Calculated properties

| Crystal | Symmetry | Case | Theory | Remark | Result | measured |
|---|---|---|---|---|---|---|
| Cr<sub>2</sub>SiO<sub>4</sub> | Fddd | - | rVV10 | in its own antiferromagnetic order | net spin moment 0.0 μB per atom | - |
| FeBaF<sub>4</sub> | Cmc2<sub>1</sub> | based on the r²SCAN + U crystal structure | hybrid DFT (HSE06) | on the structure from r²SCAN+U | electronic dielectric constant 2.36 | - |
| CuSe<sub>3</sub>Br | Pmna | - | BEEF-vdW | - | length of lattice vector a 14.659 angstrom; b-axis length 5.065 angstrom; unit cell dimension c 7.685 angstrom | a = 14.363, b = 4.488, c = 7.696 Å (diffraction, on the paper's own axes) |
| Sc<sub>2</sub>Cu<sub>2</sub>Sr<sub>3</sub>O<sub>5</sub>S<sub>2</sub> | I4/mmm | - | DFT-PBEsol | - | length of lattice vector a 4.042 angstrom; unit cell dimension c 25.620 angstrom | a = 4.076, c = 25.985 Å (diffraction) |
| CdSmCsSe<sub>3</sub> | Cmcm | - | r²SCANh | 4f levels left out | computed VBM–CBM gap 3.1 eV | band gap 2.45 eV (single crystal, (001) face) |
| Cr<sub>3</sub>C<sub>2</sub> | Pnma | - | SCAN | - | polycrystalline shear modulus G 171 GPa; effective isotropic Young modulus Y 416 GPa; isotropic Poisson ratio ν 0.215; C11 368 GPa; C12 148 GPa; C13 153 GPa | shear modulus 182 GPa (polycrystal, ultrasonic interferometry), Young's modulus 373 GPa (orthorhombic, ceramic), Poisson's ratio 0.28 |
| BaB<sub>6</sub> | Pm-3m | - | revTPSS | - | polycrystalline shear modulus G 137 GPa; effective isotropic Young modulus Y 314 GPa; isotropic Poisson ratio ν 0.147; C11 396 GPa; C12 24.6 GPa; C13 24.6 GPa | Young's modulus 385.4 GPa (293 K) |
| Cs₂ZnGe₃Se₈ | P2₁2₁2₁ | - | vdW-DF3-opt2 | - | E<sub>f</sub> -0.6 eV/atom | - |
| dwornikite (NiSO<sub>4</sub>·H<sub>2</sub>O) | - | - | vdW-DF2 | - | K<sub>0</sub> 62 GPa | bulk modulus 63.4 GPa (single crystal, single-crystal XRD in a diamond-anvil cell to 2.3 GPa) |
| ThSi2 | P6/mmm | - | DFT-PBE | - | E<sub>f</sub> -0.6 eV/atom | formation enthalpy -174.1 kJ/mol (hexagonal, 298 K) |
| ZnNa<sub>2</sub>Ge<sub>2</sub>Se<sub>6</sub> | I4/mcm | - | RPBE | - | E<sub>f</sub> -0.6 eV/atom | - |
| Cr<sub>2</sub>CdSe<sub>4</sub> spinel | - | - | optB88-vdW | - | P-wave velocity 4.27 km/s; transverse sound speed c<sub>T</sub> 2.09 km/s; θ<sub>D</sub> 245 K | Debye temperature 237 K (polycrystal, calorimetric, low-temperature heat capacity) |
| cubic CdF<sub>2</sub> | - | - | PET-MAD (a learned potential that was trained on r²SCAN), at its own relaxed structure and not DFT's | - | E<sub>f</sub> -2.5 eV/atom | formation enthalpy -700.4 kJ/mol (298 K, fluorine bomb calorimetry) |
| CdEuGeS<sub>4</sub> | Ama2 | - | BEEF-vdW | in its own antiferromagnetic order | net spin moment 0.0 μB per atom | - |
| Ag<sub>2</sub>GeS<sub>3</sub> | Cmc2<sub>1</sub> | - | rVV10 | - | average volume per atom 23 Å^3/atom | volume 22.06 Å³/atom (diffraction) |
| Mn<sub>15</sub>Si<sub>26</sub> | I-42d | - | RPBE | - | length of lattice vector a 5.522 angstrom; unit cell dimension c 65.372 angstrom | a = 5.525 Å (298 K) |
| LaTi2Al20 | Fd-3m | - | revPBE+D3 | - | E<sub>f</sub> -0.2 eV/atom | - |
| 2-MnP<sub>4</sub> | - | - | DFT (LDA) | - | spin magnetic moment of Mn 0.00 Bohr magnetons | - |
| berthierite (FeSb<sub>2</sub>S<sub>4</sub>) | - | - | LAK | - | average volume per atom 24 Å^3/atom | volume 21.77 Å³/atom (diffraction) |
| La<sub>5</sub>Ge<sub>3</sub> | P6<sub>3</sub>/mcm | - | PBE0 | - | average volume per atom 31 Å^3/atom | - |
| Zn2In2S5 | R3m | on the r2SCAN+rVV10 structure | DD-r²SCANH with spin-orbit coupling | - | computed VBM–CBM gap 1.1 eV | band gap 2.65 eV (IIIa, 77 K, direct, E perpendicular to c, reflection) |
| P-phase NbNaO<sub>3</sub> | Pbcm | - | r²SCAN+D3 | - | length of lattice vector a 5.479 angstrom; b-axis length 5.554 angstrom; unit cell dimension c 15.395 angstrom | a = 5.503, b = 5.568, c = 15.516 Å (diffraction, on the paper's own axes) |
| NiYGe<sub>3</sub> | Cmmm | - | BEEF-vdW | - | length of lattice vector a 4.136 angstrom; b-axis length 21.817 angstrom; unit cell dimension c 4.116 angstrom | a = 4.054, b = 21.52, c = 4.062 Å (orthorhombic SmNiGe3-type, 300 K, Cmmm setting, powder x-ray diffraction with Si reference, on the paper's own axes) |
| cubic Laves phase Pt<sub>2</sub>Gd | - | - | revPBE | - | E<sub>f</sub> -1.1 eV/atom | formation enthalpy -299.9 kJ/mol (powder, direct synthesis calorimetry) |